Simulation summary

Na6AsPS8 (Pm, no. 6) was studied in AM05 (remark: doubtful), where its m_e* equals 2.24 m₀. CdCl3 (C2) was studied in HSE06, where its ω_max(Γ) of the simulation cell equals 285.1 cm^-1. Ga5Al3P8 (P3m1, no. 156) was studied in PBEsol, where its volume per atom equals 20.2 A^3/atom. alpha-magnesium chloride was studied in PBEsol+D3(BJ), where its volume per atom equals 21.0 A^3/atom. Measurements on MgCl2 (R-3m) find a volume of 21.88 Å³/atom (diffraction).